Simulation summary

formula, space group, case, measured, functional, theoretical band gap [eV]
(010) SnSiO4 surface, #65, 9.8 Å film, -, HSE06@PBE, 2.89
VO2(B), C2/m, -, "band gap = 0.6 eV (give or take 0.1, in a phase that strain holds, at an unstated temperature, by infrared spectroscopy and ellipsometry, on a twinned crystal)", revPBE, 0.00
Al3As2P, #36, -, -, PW91, 1.83
r-BN, #160, "atomically thin sheet, 5 layers", "BN (R3m): optical gap = 6.15 eV (film, 1 layer, 4 K, deep-UV reflectance contrast)", MS2, 4.34
cubic K3Sb, -, -, "band gap = 1.4 eV (cubic, p-type photocathode)", HSE06@PBE, 1.46
InGaO3, #148, -, "InGaO3 (β-Ga2O3 type, C2/m): band gap = 3.3 eV (approximate)", HSE06@PBE, 3.35
hexagonal Gd2O3, P-3m1, "(0001) surface, 11.7 Å film", bulk Gd2O3 (Ia-3): band gap = 5.5 eV, HSE06+D3(BJ), 5.18
(001) Al2Cu surface, #71, 16.6 Å film, "bulk Al2Cu (Al2Cu type, I4/mcm): band gap = 0 eV (a metal, no gap)", r2SCAN+D3(BJ), 0.00
Ga2AlAs3, -, "slab cut parallel to the (11-20) plane, about 8 Å thick ({110} on the underlying cubic axes)", -, HSE06@PBE, 1.68
(100) CeAsS surface, #129, 5.9 Å film, -, r²SCAN, 0.00
(0001) 2H-Au surface, -, 7.3 Å film, "bulk Au (phase not stated): band gap = 0 eV (a metal, no gap)", revPBE+D3(BJ), 0.00
InAlO3, #12, -, -, GGA-PBEsol, 2.53
Sc8AlInN10, #2, -, -, HSE, 1.56
As2Se3, P21/c, "sheet, 3 layers", "As2Se3 (P21/c): band gap = 1.99 eV (an indirect gap, at 10 K, by electroabsorption, on a single crystal)", HSE06@PBE, 1.67
AgSbS3, #12, -, -, HSE06@PBE, 1.84
CdS, -, "slab cut parallel to the (11-20) plane, about 8 Å thick, with Se for the outermost S", -, HSE03, 2.51
Al4InGaTe3Se3, -, atomically thin sheet, -, LDA, 1.77
LaLu5Al2O12, #8, -, -, HSE, 5.66
Ga2O3, -, "slab cut parallel to the (100) plane, about 12 Å thick, with Al for the outermost Ga", -, AM05, 2.36
Cd4ZnTe5, R3m, -, "Cd0.8Zn0.2Te (alloy, F-43m): optical gap = 1.57 eV (300 K, transmission cut-on energy, optical transmission)", HSE, 1.46
Sr2TiSnO6, P4mm, -, -, GGA-PBE, 3.19
FeCoPt2, Pmmm, "(110) surface, 6.6 Å film", -, GGA-PBE, 0.00
SnGeTe2, #6, -, -, GGA-PBE, 0.17
(11-20) MgZnSSe surface, #160, 8.0 Å film, -, PBE+D3(BJ), 2.75
4H-SiC, -, -, "band gap = 3.2 eV (4H, indirect)", HSE, 3.16
HfTiSnSiO8, I-4m2, -, -, r²SCAN, 3.06
(100) In2AlAs3 surface, #119, 4.3 Å film, -, PBE0@PBE, 2.90
AlN, -, -, "band gap = 6.2 eV (wurtzite, 300 K, direct)", GGA-PBEsol, 4.09
(100) rutile TiO2 surface, #136, 11.6 Å film, "bulk TiO2 (rutile, P42/mnm): band gap = 3.05 eV", GGA-PBE, 2.03
Ni3Te2, P21/m, "(010) surface, 7.6 Å film", -, LDA, 0.00
K5NaSb2, #156, -, -, rev-vdW-DF2, 0.27
wurtzite ZnO, P63mc, "(10-10) surface, 8.5 Å film", bulk ZnO (P63mc): band gap = 3.2 eV (bulk), GGA-PBEsol, 0.98